First-principles data

Calculations on TcGaGe in Cmcm with GGA-PBEsol yield a heat of formation of -0.3 eV per atom.
Calculations on ZnAg2SiSe4 in #7 with HSE yield a calculated band-gap energy of 2.1 eV.
With r2SCAN+rVV10, we obtain for K3TeI in R3c a heat of formation of -1.3 eV per atom.
With HSE, we obtain for m-ZrO2 a calculated direct gap E_g^dir of 5.26 eV and a calculated band gap including spin-orbit coupling of 5.21 eV. When it is measured, the smallest direct gap is 5.3 eV (monoclinic, electron energy loss spectroscopy) and the band gap is 5.5 eV.
Calculations on BeNi2Co2Si3 in #224 with r²SCAN yield a G-modulus of 87 GPa and a Young's modulus of elasticity of 231 GPa.
Calculations on Gd8PbO13 in #166 with r²SCAN yield a mass per unit volume of 8.68 g cm⁻³, a decomposition energy (negative if stable) of 51 meV per atom and an atomisation energy per atom of 6.71 eV per atom.
Calculations on Pt4HgSn7 in P-43m with BEEF-vdW yield a heat of formation of -0.3 eV per atom.
With r²SCAN, we obtain for Ge11As9 in Pnnm a bulk modulus B of 8 GPa.
Calculations on Ta3GdO9 in #11 with r²SCAN (remark: the magnetic order is undecided) yield a largest site-resolved magnetic moment of 6.89 Bohr magnetons, a saturation magnetization of 0.00 T and an energetic preference for ferromagnetism over the lowest-lying alternative ordering of 0.0 meV per magnetic atom.
With r²SCAN, we obtain for Cu3ZnAl2Si5AsP12 in I-4 an atomic volume of 19 A^3/atom.
With r²SCAN, we obtain for ScLiO2 in #166 a mass per unit volume of 3.44 g cm⁻³, a decomposition energy (negative if stable) of 44 meV per atom and an atomisation energy per atom of 6.03 eV per atom.
With HSE, we obtain for BiBa3I3 in #214 a calculated direct gap E_g^dir of 1.81 eV and a calculated band gap including spin-orbit coupling of 1.44 eV.
With r²SCAN, we obtain for B2 AlSc (temperature: 300) a relative weight of four-phonon processes in the scattering of heat-conducting phonons at 300 K (r2SCAN Boltzmann transport) of 4.2 % and a phonon MFP at 50% of cumulative κ_L at 300 K from the Boltzmann transport equation with r2SCAN of 12.0 nm.
Calculations on InTa24Se7 in #99 with r2SCAN+rVV10 yield a G-modulus of 67 GPa and a Young's modulus of elasticity of 168 GPa.
With r2SCAN+U+rVV10, we obtain for Ti5Cu2O12 in #13 a largest site-resolved magnetic moment of 0.73 Bohr magnetons, a saturation magnetization of 0.00 T and an energetic preference for ferromagnetism over the lowest-lying alternative ordering of -1 meV per magnetic atom.
Calculations on Sn4TeSe3 in P213 with r2SCAN+rVV10 yield a heat of formation of -0.4 eV per atom.